tetragonal europium titanate by hybrid DFT (HSE06) → volume per atom 11.8 Å³ per atom; vs experiment: EuTiO3 (Pm-3m): volume 11.91 Å³/atom (diffraction)
BiFeO3 (bismuth ferrite) (space group P213, cubic) by PBE+U → volume per atom 13.7 Å³ per atom; vs experiment: BiFeO3 (R3c): volume 12.48 Å³/atom (diffraction)
OsF5 (osmium pentafluoride) (space group C2221, orthorhombic) by r2SCAN+rVV10 → volume per atom 13.0 Å³ per atom; vs experiment: OsF5 (P21/c): volume 13.53 Å³/atom (diffraction)
K2TcI6 (potassium hexaiodotechnetate(IV)) (space group P21/c, monoclinic) by DFT (r2SCAN) → volume per atom 40.5 Å³ per atom; vs experiment: volume 38.60 Å³/atom (diffraction)
B1 zinc selenide by DFT (r2SCAN) → volume per atom 18.8 Å³ per atom; vs experiment: ZnSe (F-43m): volume 22.76 Å³/atom (diffraction)
MnSb2F12 (space group P-1, triclinic) by DFT (PBE) → volume per atom 16.9 Å³ per atom; vs experiment: volume 14.37 Å³/atom (diffraction)
TiTaB6 (titanium tantalum boride) (space group Cm, monoclinic) by DFT (r2SCAN) → volume per atom 8.3 Å³ per atom
KFeI4 (potassium iron iodide) (space group P4/nbm, tetragonal) by r2SCAN+rVV10 → volume per atom 41.5 Å³ per atom
Sr2PaP2 (strontium protactinium phosphide) (space group R-3m, rhombohedral) by DFT (PBE) → volume per atom 31.2 Å³ per atom
Y-Co-Al compound YCo2Al5 (space group Immm, orthorhombic) by DFT (r2SCAN) → volume per atom 16.1 Å³ per atom
spinel Ni3O4 by DFT (PBE) → volume per atom 9.7 Å³ per atom
LiCu2AlP2 (lithium copper aluminum phosphide) (space group Ibam, orthorhombic) by vdW-DF3-opt2 → volume per atom 17.7 Å³ per atom
cubic antiperovskite manganese copper nitride by DFT (r2SCAN) → volume per atom 12.2 Å³ per atom
RuI2F2 (space group Cmmm, orthorhombic) by DFT (r2SCAN) → volume per atom 25.0 Å³ per atom
YbBe2N2 (ytterbium beryllium nitride) (space group Fddd, orthorhombic) by DFT (PBE) → volume per atom 9.2 Å³ per atom
Bi2Cd2Se5 (bismuth cadmium selenide) (space group P-3m1, trigonal) by r2SCAN+rVV10 → volume per atom 28.8 Å³ per atom